DFT results

Task: estimate the r2SCAN+D4 result for C4H8N2O2S (space group P-1).
Answer: mean atomic volume 9.4 Å³ per atom
In experiments on it, the volume is 9.64 Å³/atom (173 K, diffraction).

Task: estimate the HSE06 result for CaLaGdCu6 (space group P63/mmc, no. 194) (remark: doubtful: it includes the strain energy of another functional's geometry).
Answer: relative energy E_rel (reference: P-6m2 ordering) -2.696 meV per atom

Task: estimate the PBEsol result for ordered Ba0.5Sr0.5In2O4 (space group P1, no. 1).
Answer: mean atomic volume 15.8 Å³ per atom

Q: What does LC-ωPBE give for SiS2 (space group C2)?
A: The calculated band gap is 9.43 eV.

Q: What does r²SCAN give for AuCuCoSn (space group Ama2)?
A: The crystal density is 11.77 g cm⁻³, the mean NN distance is 2.657 Å, the unit-cell parameter a is 4.406 Å, the unit-cell parameter b is 9.748 Å, the unit cell dimension c is 5.756 Å and the average nearest-neighbor distance at the 12-coordinate Co site is 2.785 Å.

Task: estimate the PBEsol result for CdGePSb (space group Pc, no. 7) (ordered P1 structure with 50% unlike-atom pairs).
Answer: mean atomic volume 26.4 Å³ per atom

Q: What does r²SCAN give for Pd2AuTl (space group P42/mmc, no. 131) (under an applied pressure of 2 GPa)?
A: The electronic DOS in a window of about ±0.4 eV centered on the Fermi energy is 0.344 states/eV per atom.

Task: estimate the r²SCAN result for LaNiRuGe2 (space group P4/nmm, no. 129) (at the lattice parameters of LaNiRuSn2).
Answer: mean NN distance 2.702 Å and mean radius of the first coordination shell around the germanium site 2.568 Å

Task: estimate the PET-OMat-S (machine-learned potential) result for Ti4V5 (space group I4/mmm, no. 139) (remark: without LO-TO splitting).
Answer: highest optical phonon frequency at Γ 265 cm^-1

Task: estimate the TASK result for PbS (lead(II) sulfide) (space group R3m, no. 160).
Answer: conduction-band effective mass 0.98 m_e
Experiment gives PbS (halite, Fm-3m) an electron mass of 0.16 m_e (density-of-states).

Task: estimate the PBEsol result for Fe2Ni9Pb (space group P4/mmm, no. 123).
Answer: C13 159.8 GPa, C33 262.0 GPa, C44 103.2 GPa, largest on-site spin moment 2.892 μB, Poisson's ratio (Voigt–Reuss–Hill average) 0.312 and longitudinal sound speed in the polycrystalline material 5.514 km/s

Q: What does r²SCAN give for EuFCl (space group P4/nmm, no. 129) (+1% [001] uniaxial strain)?
A: The conduction-band effective mass is 0.71 m_e.

Task: estimate the HSE06+D3 result for dimorphite (tetraarsenic trisulfide) (space group Pnma, no. 62) (biaxially strained by -1% in the (001) plane).
Answer: unit-cell parameter a 9.259 Å, unit-cell parameter b 8.074 Å, mean NN distance 2.213 Å, minimum first-shell coordination distance d_min of S 2.208 Å and maximum distance from S to its first-shell neighbors 2.236 Å
In experiments on As4S3 (Pnma), a = 11.21, b = 9.9, c = 6.58 Å (diffraction, on the paper's own axes).

Task: estimate the HSE06 result for Sc4PtCu2Ga (space group R-3m, no. 166).
Answer: mean atomic volume 17.8 Å³ per atom

Task: estimate the GFN1-xTB (tight binding) result for AuAg8 (space group I4/mmm, no. 139) (biaxially strained by +0.5% in the (001) plane).
Answer: E_strained − E_unstrained 0.161 meV per atom and avg. in-plane stress (+ = tension) 0.282 GPa

Task: estimate the vdW-DF-C09 result for YAlCO (space group R-3m, no. 166) (-0.8% [11-20] uniaxial strain).
Answer: calculated band gap 0.42 eV

Q: What does PBEsol give for BaSnV2O8 (space group P-3m1)?
A: The C33 is 97.66 GPa, the C44 is 21.39 GPa, the Poisson's ratio (Voigt–Reuss–Hill average) is 0.339, the longitudinal sound speed in the polycrystalline material is 5.062 km/s, the vt (polycrystal) is 2.498 km/s and the Debye temperature ΘD from the average sound velocity is 329.7 K.

Task: estimate the r²SCAN result for CaMnSb2 (space group P4/nmm) (+3% biaxial strain in the (001) plane).
Answer: mean atomic volume 27.2 Å³ per atom

Task: estimate the PET-OMat-S (machine-learned potential) result for YGa2 (space group I41/amd, no. 141).
Answer: C44 49.82 GPa, Poisson's ratio (Voigt–Reuss–Hill average) 0.232, longitudinal sound speed in the polycrystalline material 4.737 km/s, vt (polycrystal) 2.797 km/s and Debye temperature ΘD from the average sound velocity 333.1 K

Task: estimate the PBEsol result for wolframite-type magnesium tungsten oxide.
Answer: lowest zone-center optical phonon frequency (negative if imaginary) 100.7 cm^-1, average high-frequency dielectric constant 4.429 and direction-averaged n(0) 2.104
Experimentally, MgWO4 (P2/c) has a refractive index of 1.988 (at 633 nm, least principal value, prism coupler).

Q: What does LDA give for W (tungsten) (space group Fd-3m, no. 227) (biaxially strained by +1.5% in the (001) plane)?
A: The calculated band gap is 0.00 eV.
Experiment gives unstrained W (Im-3m) a band gap of 0 eV (a metal, no gap).

Task: estimate the GFN1-xTB (tight binding) result for Si2GeSn (space group Pmm2) (+4.5% biaxial strain in the (001) plane).
Answer: mean atomic volume 25.4 Å³ per atom

Q: What does DD-PBE0 give for AuCl3 (space group P21/c)?
A: The calculated band gap is 3.34 eV.

Q: What does PBEsol give for Cu2CdSiSSe3 (space group Cm, no. 8)?
A: The Hill-averaged shear modulus GH is 26.33 GPa, the E_Hill is 70.53 GPa, the Poisson's ratio (Voigt–Reuss–Hill average) is 0.339, the longitudinal sound speed in the polycrystalline material is 4.529 km/s and the vt (polycrystal) is 2.235 km/s.